DFT results

orthorhombic Sc6SbSe4 (Cmcm, #63) by r2SCAN => density 4.98 g/cm³, energy above competing phases 43 meV/atom, cohesive energy 4.88 eV/atom, states at Fermi level 0.61 per eV per atom
SrBe2N2 (I4/mcm) by HSE06 => calculated least direct gap 3.18 eV, calculated band gap with spin-orbit coupling 3.06 eV
antiperovskite Mn3ZnN (Pm-3m) by r2SCAN => shear modulus 79 GPa, Young's modulus 197 GPa
TmMn6InSn5 (P-6m2) by r2SCAN (remark: 4f moments left out) => net moment 0.00 μB/atom
alpha-MnSe (Fm-3m) by r2SCAN => calculated least direct gap 2.02 eV, calculated band gap with spin-orbit coupling 1.45 eV; vs observed: band gap = 2.5 eV (NaCl type); MnSe (F-43m): band gap = 3.4 eV (film)
Ca2ScNbO6 (P21/c) by r2SCAN => net moment 0.00 μB/atom
orthorhombic Zr2ScN (Cmmm, #65) by PBEsol => volume 17.7 Å³/atom
monoclinic V4CuLi3O12 (11-1) (C2, #5) by r2SCAN (remark: perhaps lowered by a distortion) => surface energy 0.55 J/m2